Computed values

cerium-doped ZrO2 in the polar Pca2_1 phase, Ce on 6.25% of cation sites (biaxially strained (+1%) (001) film, single Zr30Ce2O64 SQS, coherent polarization reversal, O-crossing path through Pbcm (cation planes traversed)) was studied in GGA-PBEsol (remark: not checked against measurements), where its polarization reversal barrier equals 138.9 meV per formula unit, its energy of the switched state referenced to the as-built state, dopants staying on the same sites equals -0.1 meV per formula unit and its Ps = ΔP/2 along the c axis equals 69.4 μC/cm2.
Zr9Ni11 [I4/m] was studied in r²SCAN, where its lattice parameter a equals 9.934 angstrom and its cell length c equals 6.431 angstrom. When it is measured, a = 9.881, c = 6.613 Å (polycrystal, powder XRD).